| Compound | Space group | measured | Theory | Result |
|---|---|---|---|---|
| trigonal Zr4Al2C5 | P-3m1, trigonal | - | DFT-r2SCAN | shear modulus 145 GPa; Young's modulus 349 GPa |
| Y3O4Cl | Cmcm | - | DFT-HSE06 | calculated least direct gap 5.75 eV; density 4.50 g/cm³; energy above competing phases 11 meV/atom |
| SrMnGe | P4/nmm | ordered moment = 3.29 μB (powder, for Mn, neutron diffraction) | DFT-PBE | largest atomic moment 3.49 μB; magnetisation 0.00 T; size of the spin polarisation at Fermi level 0.0 %; lead of parallel spins over the best other order -182 meV per magnetic atom |
| orthorhombic La2NiPt | Amm2, orthorhombic | - | DFT-r2SCAN | bulk modulus 74 GPa |